{"formula": "Al3RuO6", "sg": "R3", "xc": "r²SCAN", "V/N [Å^3/atom]": 9.1}
{"formula": "Sr2Pr2O5", "sg": "R-3m", "xc": "r²SCAN", "V/N [Å^3/atom]": 16.7}
{"formula": "Lu6CoV5O24", "sg": "I-4", "xc": "r2SCAN+U", "V/N [Å^3/atom]": 11.3}
{"formula": "niobium molybdenum cobalt silicide (NbMo3Co4Si4)", "sg": "C2", "xc": "r²SCAN", "V/N [Å^3/atom]": 12.3}
{"formula": "BaAg5Al7 intermetallic", "sg": "Imm2", "xc": "r²SCAN", "V/N [Å^3/atom]": 18.7}
{"formula": "La2MgO6Si", "sg": "R-3", "xc": "r²SCAN", "V/N [Å^3/atom]": 11.1}
{"formula": "YPd3Pt2 intermetallic", "sg": "P6/mmm", "xc": "r²SCAN", "V/N [Å^3/atom]": 17.8}
{"formula": "scandium telluride (Sc2Te3)", "sg": "P2/m", "xc": "r2SCAN+rVV10", "V/N [Å^3/atom]": 29.9, "experimental value": "Sc2Te3 (Fddd): volume 29.41 Å³/atom (298 K, diffraction)"}
{"formula": "β-NaVO3", "sg": "Pnma", "xc": "r²SCAN", "V/N [Å^3/atom]": 13.7, "experimental value": "volume 13.85 Å³/atom (diffraction)"}
{"formula": "Sr23SiO24", "sg": "Pm", "xc": "r²SCAN", "V/N [Å^3/atom]": 17.2}
{"formula": "lanthanum silver tantalum oxide (La12AgTa3O28)", "sg": "P2/m", "xc": "r2SCANh", "V/N [Å^3/atom]": 14.8}
{"formula": "zinc titanium oxide (Zn2Ti3O8)", "sg": "P63mc", "xc": "r²SCAN", "V/N [Å^3/atom]": 10.9}
{"formula": "ClEu6F13", "sg": "P21/m", "xc": "r²SCAN", "V/N [Å^3/atom]": 14.9}
{"formula": "GeO5SnZn", "sg": "Pnnm", "xc": "r²SCAN", "V/N [Å^3/atom]": 13.7}
{"formula": "Cs3VS4", "sg": "Pnma", "xc": "r²SCAN", "V/N [Å^3/atom]": 34.8, "experimental value": "volume 33.38 Å³/atom (153 K, diffraction)"}
{"formula": "barium titanium oxide (Ba4Ti11O26)", "sg": "P1", "xc": "r²SCAN", "V/N [Å^3/atom]": 13.0}
{"formula": "Hg", "sg": "P6/mmm", "xc": "r²SCAN", "V/N [Å^3/atom]": 26.4, "experimental value": "Hg (P21/c): volume 45.13 Å³/atom (diffraction)"}
{"formula": "BHf2Te2", "sg": "P-3m1", "case": "NM calculation", "xc": "r2SCAN+rVV10", "V/N [Å^3/atom]": 22.4}
{"formula": "cesium erbium arsenide (Cs3ErAs2)", "sg": "Ia-3", "xc": "r²SCAN", "V/N [Å^3/atom]": 38.8}
{"formula": "CN2Re7", "sg": "P3m1", "xc": "r²SCAN", "V/N [Å^3/atom]": 11.8}
{"formula": "sodium dysprosium oxide (NaDyO2)", "sg": "I41/amd", "xc": "r2SCAN+rVV10", "V/N [Å^3/atom]": 13.3}
{"formula": "CsTa3TeSe2S3", "sg": "Amm2", "xc": "r²SCAN", "V/N [Å^3/atom]": 28.6}
{"formula": "indium aluminum arsenide (InAl3As4)", "sg": "Pmn21", "xc": "r²SCAN", "V/N [Å^3/atom]": 24.1}
{"formula": "RuSb2O6", "sg": "P42/mnm", "xc": "r²SCAN", "V/N [Å^3/atom]": 11.7}
{"formula": "NaBi2 intermetallic", "sg": "Immm", "xc": "GGA-PBEsol", "V/N [Å^3/atom]": 30.2}
{"formula": "lithium copper oxide (Li3CuO2)", "sg": "P42/mcm", "xc": "r²SCAN", "V/N [Å^3/atom]": 9.2}
{"formula": "CoGeTeO6", "sg": "P42nm", "xc": "r2SCAN+U", "V/N [Å^3/atom]": 10.4}
{"formula": "Sc2ZrTa2C4", "sg": "R-3m", "xc": "r²SCAN", "V/N [Å^3/atom]": 13.3}
{"formula": "potassium neodymium telluride (KNdTe2)", "sg": "R-3m", "xc": "r²SCAN", "V/N [Å^3/atom]": 37.8, "experimental value": "volume 36.97 Å³/atom (diffraction)"}
{"formula": "SbSe2", "sg": "C2/m", "xc": "optB86b-vdW", "V/N [Å^3/atom]": 27.0}
{"formula": "TaNiB", "sg": "Pnma", "xc": "r²SCAN", "V/N [Å^3/atom]": 10.8}
{"formula": "manganese cobalt aluminum arsenide (Mn2Co4AlAs)", "sg": "I41/amd", "xc": "r²SCAN", "V/N [Å^3/atom]": 11.5}